Computed values

## EuB6 [Pm-3m]
LDA results
isotropic shear modulus: 112 GPa
isotropic Young's modulus: 274 GPa
isotropic Poisson's ratio: 0.227
elastic constant C11: 475 GPa
elastic constant C12: 13.5 GPa
elastic constant C13: 13.5 GPa
observed: C11 = 415 GPa (single crystal, 200 K, ultrasonic), C12 = 42 GPa (single crystal, 200 K, ultrasonic)

## KInSe2 [C2/c, No. 15], r2SCAN+rVV10 optimized structure
PBE0 results
calculated least direct gap: 3.19 eV
observed: KInSe2 (C2/c): optical gap = 2.71 eV (at an unstated temperature, from a Tauc plot of absorption, on a film)

## Fe2(SeO3)3 [P6_3/m, No. 176]
PBEsol results
lattice constant a: 7.913 Å
lattice constant c: 7.331 Å
observed: a = 7.872, c = 7.326 Å (293 K, diffraction)

## Ca2AlNbO6 [P21/c]
B3LYP results
volume: 11 Å³/atom

## Li2PbGeS4 [I-42m, No. 121]
rev-vdW-DF2 results
calculated least direct gap: 2.26 eV

## RuO2 [Pa-3]
r2SCAN results
spin moment of Ru: 0.59 μB

## cubic pyrochlore AgSbO3, with r2SCAN cell and atomic positions
HSE06 results
calculated least direct gap: 2.12 eV
observed: band gap = 2.3 eV (powder, spectroscopic ellipsometry)

## CaSiN2 [Pbca, No. 61], with r2SCAN cell and atomic positions
r2SCAN with independent particles and HSE06's gap, where absorption reaches 1 per μm results
calculated optical gap: 4.89 eV
observed: optical gap = 4.16 eV (orthorhombic, approximate value, diffuse reflection spectrum)